{"formula": "MgTiPt6", "sg": "P4/mmm", "xc": "SOGGA", "near-Fermi-level density of states (DOS, window half-width ≈ 0.4 eV) [states/eV per atom]": 0.554}
{"formula": "TaVCo", "sg": "Ima2, No. 46", "xc": "DFT (r2SCAN)", "near-Fermi-level density of states (DOS, window half-width ≈ 0.4 eV) [states/eV per atom]": 1.019, "ΔE_mix vs. I4/mcm Ta2Co and I4/mcm V2Co [meV per atom]": 29.59}
{"formula": "Bi3AsSe2", "sg": "C2/c", "xc": "HISS", "near-Fermi-level density of states (DOS, window half-width ≈ 0.4 eV) [states/eV per atom]": 0.451}
{"formula": "Ag2CuSnS4", "sg": "I-4, No. 82", "case": "As incorporated on the S sublattice, 6.25% As", "xc": "hybrid DFT (HSE06)", "near-Fermi-level density of states (DOS, window half-width ≈ 0.4 eV) [states/eV per atom]": 0.411}
{"formula": "MgTi", "sg": "P4/nmm", "case": "Mn substituting for Mg, 1 in 18", "xc": "HSE12s", "near-Fermi-level density of states (DOS, window half-width ≈ 0.4 eV) [states/eV per atom]": 0.358, "DOS spin polarization near E_F [%]": -15.10, "maximum local spin moment [μ_B]": 4.680}
{"formula": "HfNb2IrO8", "sg": "Cmmm, No. 65", "xc": "BLYP", "near-Fermi-level density of states (DOS, window half-width ≈ 0.4 eV) [states/eV per atom]": 0.145}
{"formula": "HfFe6Ga6", "sg": "Immm, No. 71", "case": "neutral Ga vacancy defect (site 3 of 3), 26-atom cell", "xc": "hybrid DFT (HSE06)", "near-Fermi-level density of states (DOS, window half-width ≈ 0.4 eV) [states/eV per atom]": 0.379, "DOS spin polarization near E_F [%]": -17.38, "M_tot per cell [μ_B]": 31.6, "maximum local spin moment [μ_B]": 3.036}
{"formula": "Ti3Pt2Zn", "sg": "Pmma, No. 51", "case": "Zr incorporated on the Ti sublattice (next to 4 Pt, 4 Ti and 4 Zn), 1 in 12", "xc": "DFT-PBEsol", "near-Fermi-level density of states (DOS, window half-width ≈ 0.4 eV) [states/eV per atom]": 0.963}
{"formula": "Heusler-type Mn3Si", "case": "Ni incorporated on the Si sublattice, 1 in 8", "xc": "DFT (r2SCAN)", "remark": "doubtful: the cells may be in different spin or electronic states, so their differences needn't come from the stated change", "near-Fermi-level density of states (DOS, window half-width ≈ 0.4 eV) [states/eV per atom]": 0.610, "DOS spin polarization near E_F [%]": 38.82, "M_tot per cell [μ_B]": 56.18, "maximum local spin moment [μ_B]": 3.266}
{"formula": "Ba2Pt2Al3", "sg": "C2/m, No. 12", "xc": "DFT-PBEsol", "near-Fermi-level density of states (DOS, window half-width ≈ 0.4 eV) [states/eV per atom]": 0.561, "G_Hill [GPa]": 31.54, "E_Hill [GPa]": 82.08, "maximum zone-centre vibrational frequency of the computational cell [cm-1]": 322.7, "Hill-averaged Poisson ratio": 0.301, "longitudinal wave velocity of the polycrystalline aggregate [km/s]": 3.823}
{"formula": "NbMo3C2N2", "sg": "P-6m2, No. 187", "xc": "r²SCAN+D3(BJ)-ATM", "near-Fermi-level density of states (DOS, window half-width ≈ 0.4 eV) [states/eV per atom]": 0.250}
{"formula": "Zr2Co3Al", "sg": "P63/mmc, No. 194", "xc": "r²SCAN+SOC", "remark": "doubtful: the average over energy may be far from the value at the Fermi level itself, and can even change the other way", "near-Fermi-level density of states (DOS, window half-width ≈ 0.4 eV) [states/eV per atom]": 0.871}
{"formula": "Be12Pd", "sg": "I4/mmm", "case": "neutral Pd vacancy, 52-atom cell", "xc": "hybrid DFT (HSE06)", "near-Fermi-level density of states (DOS, window half-width ≈ 0.4 eV) [states/eV per atom]": 0.145}
{"formula": "NbWS3Se", "sg": "P21/m", "xc": "rVV10", "near-Fermi-level density of states (DOS, window half-width ≈ 0.4 eV) [states/eV per atom]": 0.490, "G_Hill [GPa]": 28.78, "E_Hill [GPa]": 73.13, "Hill-averaged Poisson ratio": 0.270}
{"formula": "Ti8C4O3", "sg": "C2/m", "xc": "HSEsol", "near-Fermi-level density of states (DOS, window half-width ≈ 0.4 eV) [states/eV per atom]": 0.318}
{"formula": "TaNbCo3Cu", "sg": "Amm2, No. 38", "xc": "hybrid DFT (HSE06)", "near-Fermi-level density of states (DOS, window half-width ≈ 0.4 eV) [states/eV per atom]": 0.694}
{"formula": "ZrGe2", "sg": "P21/m, No. 11", "xc": "DFT (r2SCAN)", "near-Fermi-level density of states (DOS, window half-width ≈ 0.4 eV) [states/eV per atom]": 0.280, "G_Hill [GPa]": 77.93, "E_Hill [GPa]": 191.2, "Hill-averaged Poisson ratio": 0.227, "longitudinal wave velocity of the polycrystalline aggregate [km/s]": 5.544, "speed of sound (shear waves, polycrystal) [km/s]": 3.296}
{"formula": "ZrVMo2N4", "sg": "P2/m, No. 10", "xc": "hybrid DFT (HSE06)", "near-Fermi-level density of states (DOS, window half-width ≈ 0.4 eV) [states/eV per atom]": 0.344}
{"formula": "Cu5PdAu6In4", "sg": "Fmmm", "xc": "BLYP", "remark": "doubtful", "near-Fermi-level density of states (DOS, window half-width ≈ 0.4 eV) [states/eV per atom]": 0.336}
{"formula": "Sn5Ge8Si", "sg": "Imm2, No. 44", "case": "Al incorporated on the Ge sublattice (site 6 of 8), 1 in 16", "xc": "DFT-PBEsol", "near-Fermi-level density of states (DOS, window half-width ≈ 0.4 eV) [states/eV per atom]": 0.141}
{"formula": "SrNiSnGe2", "sg": "I4mm, No. 107", "case": "neutral Sn on the Ge site, 25-atom cell", "xc": "DFT-PBEsol", "near-Fermi-level density of states (DOS, window half-width ≈ 0.4 eV) [states/eV per atom]": 0.351}
{"formula": "HfMn2Al4", "sg": "I4/mmm", "xc": "DFT-PBEsol", "near-Fermi-level density of states (DOS, window half-width ≈ 0.4 eV) [states/eV per atom]": 0.689, "DOS spin polarization near E_F [%]": 10.93, "maximum local spin moment [μ_B]": 2.167, "MAE (positive for easy axis) [meV per atom]": 0.056, "magnetocrystalline anisotropy energy density (positive for an easy axis) [MJ/m³]": 0.609, "orbital moment m_orb of the most strongly magnetic element [μ_B]": 0.047}
{"formula": "AuAgGe4P4", "sg": "P2/c, No. 13", "xc": "DFT (r2SCAN)", "near-Fermi-level density of states (DOS, window half-width ≈ 0.4 eV) [states/eV per atom]": 0.307}
{"formula": "V5Pt4Pd", "sg": "P4/mmm, No. 123", "xc": "TPSS", "near-Fermi-level density of states (DOS, window half-width ≈ 0.4 eV) [states/eV per atom]": 0.857}
{"formula": "Sc3In", "sg": "Pm-3m, No. 221", "case": "neutral In vacancy defect, 32-atom cell", "xc": "DFT-PBEsol", "near-Fermi-level density of states (DOS, window half-width ≈ 0.4 eV) [states/eV per atom]": 1.573}
{"formula": "Sr2LaFe3O9", "sg": "P-3m1", "xc": "r²SCAN+rVV10", "near-Fermi-level density of states (DOS, window half-width ≈ 0.4 eV) [states/eV per atom]": 0.218, "DOS spin polarization near E_F [%]": -13.80, "maximum local spin moment [μ_B]": 3.370, "observed": "Sr2LaFe3O9 (P-3c1): ordered moment = 3.28 μB (for Fe, 5 K, neutron powder diffraction)"}
{"formula": "RhPt8Al2", "sg": "C2/m, No. 12", "xc": "TM", "near-Fermi-level density of states (DOS, window half-width ≈ 0.4 eV) [states/eV per atom]": 0.823}
{"formula": "MgPt6Ga", "sg": "P4/mmm, No. 123", "case": "Cu incorporated on the Pt sublattice (next to 4 Mg and 8 Pt), 1 in 24", "xc": "hybrid DFT (HSE06)", "near-Fermi-level density of states (DOS, window half-width ≈ 0.4 eV) [states/eV per atom]": 0.508}
{"formula": "Mg3Ag7Ga2", "sg": "I4/mmm, No. 139", "xc": "HLE17", "near-Fermi-level density of states (DOS, window half-width ≈ 0.4 eV) [states/eV per atom]": 0.263}
{"formula": "YSb4Te7", "sg": "P-3m1", "case": "Mn substituting for Sb (6-fold site), 1 in 12", "xc": "HSE06+D3(BJ)", "near-Fermi-level density of states (DOS, window half-width ≈ 0.4 eV) [states/eV per atom]": 0.326, "DOS spin polarization near E_F [%]": 0.67, "M_tot per cell [μ_B]": 5.035, "maximum local spin moment [μ_B]": 4.588}
{"formula": "Zr4Co7Ge6", "sg": "Im-3m, No. 229", "xc": "DFT (LDA)", "near-Fermi-level density of states (DOS, window half-width ≈ 0.4 eV) [states/eV per atom]": 0.566}
{"formula": "Hf2TaSSe5", "case": "neutral S-on-Se antisite (site 2 of 5) in a sheet, 27-atom cell", "xc": "optB88-vdW", "remark": "doubtful", "near-Fermi-level density of states (DOS, window half-width ≈ 0.4 eV) [states/eV per atom]": 0.391}